According to GW (G0W0@LDA), ZrPtSi (space group F-43m) ((001) plane strained biaxially by -0.5%) has a calculated band gap of 1.61 eV.

At the HSE06@PBE level, GaAlO3 (space group R3c) shows a calculated band gap of 5.31 eV. In experiments on GaAlO3 (alloy, R-3c), the band gap is 6.45 eV (film, XPS energy-loss onset).

According to HSE06 hybrid DFT, TiCl4 (space group P2/c) has a calculated band gap of 3.70 eV.

At the r2SCANh level, cubic BaTiO3 (space group Pm-3m) shows a calculated band gap of 2.82 eV. When it is measured, the band gap is 3.41 eV (thermal gap from high-temperature equilibrium conductivity (above 600 C), conductivity minimum vs PO2).

According to GGA-PBEsol, Cu2HgTiS4 (space group I-42m) has a calculated band gap of 0.32 eV.

According to GGA-PBEsol, rutile VO2 (space group P42/mnm) (-0.5% uniaxial strain along [001]) has a calculated band gap of 0.00 eV. In experiments on unstrained VO2 (monoclinic M1, P21/c), the optical gap is 0.6 eV.

According to PBE0@PBE, BaTe (space group Fm-3m) (in the BaSe lattice) has a calculated band gap of 2.46 eV.

According to r2SCAN meta-GGA, PbGe5C2 (space group P3m1) has a calculated band gap of 0.00 eV.

According to HSE06@PBE, CdTe (space group P6_3mc) has a calculated band gap of 1.45 eV. Measurements on CdTe (β, F-43m) find a band gap of 1.44 eV (300 K).

At the revPBE level, Ni2AgSn (space group Fm-3m) ((111)-plane biaxial strain: +2.4%, cell clamped out of plane) shows a calculated band gap of 0.00 eV.

According to DFT-LDA, ordered SnS0.5Se0.5 (space group Pmn2_1) has a calculated band gap of 0.58 eV.

At the DFT-LDA level, CsKGe2Br6 (space group Pm) shows a calculated band gap of 2.91 eV.